DFT results

| Formula | Space group | System | Method | Remark | Result | experiment |
|---|---|---|---|---|---|---|
| Na2CuGaO4 | P2/m | - | r²SCAN+U | - | bulk elastic modulus 132 GPa | - |
| TmCoGe | #62 | - | r²SCAN | - | density 9.79 g/cc; signed distance to the hull of all other phases (positive above) -5 meV atom⁻¹; N(E_F) 0.38 per eV per atom | - |
| YNi2B2C | #139 | - | r²SCAN, from the optical spectrum | - | plasma frequency ω_p of the free electrons 4.70 eV | plasma energy = 4.25 eV (reflectance and EELS) |
| tetragonal AgInS2 | - | - | r²SCAN+rVV10 | - | density 4.91 g/cc; signed distance to the hull of all other phases (positive above) -10 meV atom⁻¹; cohesive energy 3.55 eV per atom | density = 5 g/cm³ (chalcopyrite, low-temperature form) |
| ScZrCoSi2 | C2/m | - | r²SCAN, for the best-conducting or the mean polarisation | above a zero of ε1 at 0.59 eV that is too damped to count | lowest plasmon energy (best-conducting or mean polarization) 17.88 eV | - |
| Mg(SH)Cl | #186 | - | r²SCAN+rVV10 | - | shear modulus 11 GPa; modulus of elasticity 28 GPa | - |
| Li6MgIn2 | #58 | - | r²SCAN | - | density 2.95 g/cc; signed distance to the hull of all other phases (positive above) 16 meV atom⁻¹; cohesive energy 2.03 eV per atom; N(E_F) 0.35 per eV per atom | - |
| VIrBe4 | F-43m | (111) surface | GGA-PBEsol | - | surface formation energy 2.89 J/m² | - |
| Pd2AgAl | #123 | - | r²SCAN | - | Allen-Dynes logarithmic average frequency ω_ln calculated with the r2SCAN functional 15.4 meV; λ⟨ω²⟩ (r2SCAN) 81 meV² | - |
| Ag2HfTe3 | C2/m | - | Boltzmann equation in r²SCAN | - | relative coherence contribution to the lattice thermal conductivity at room temperature (BTE, r2SCAN) 13.72 %; highest-to-lowest directional ratio of lattice thermal conductivity κ_l at room temperature obtained by solving the BTE with r2SCAN force constants 1.84; worst-direction phonon thermal conductivity k_ph at room temperature (Boltzmann transport, r2SCAN) 0.56 W/m-K; average frequency-normalised phonon linewidth at room temperature (Boltzmann transport, r2SCAN) 5.91 %; isotropic average of the lattice thermal conductivity at room temperature at the r2SCAN level 0.807 W/m-K | - |
| LSO (Lu2SiO5) | - | - | r²SCAN | - | density 7.42 g/cc; signed distance to the hull of all other phases (positive above) -10 meV atom⁻¹; cohesive energy 7.06 eV per atom | density = 7.4 g/cm³ |
| 413 MAX phase AlTi4N3 | - | - | r²SCAN+rVV10 | - | bulk elastic modulus 216 GPa | bulk modulus = 216 GPa (MAX phase) |